r²SCAN run on Ag2Zn3SiAs4 [No. 2] finished: computed band gap = 0.00 eV
r²SCAN run on Y3Ga8 [No. 12], no spin finished: computed band gap = 0.00 eV
r²SCAN run on CuGaAl2O5 [No. 11] finished: computed band gap = 1.66 eV
HSE06 run on FeOsO4 [No. 65] finished: computed band gap = 0.27 eV
r2SCAN+rVV10 run on Nb2VS4 [No. 51] finished: computed band gap = 0.19 eV
r²SCAN run on Ga2MoO5 [No. 12] finished: computed band gap = 1.22 eV
HSE06 run on Be3N2 (beryllium nitride) [No. 194] finished: computed band gap = 4.64 eV; vs measured: Be3N2 (Ia-3): band gap = 3.8 eV (film, ellipsometry)
r²SCAN run on ZrRuO4 [No. 13] finished: computed band gap = 0.23 eV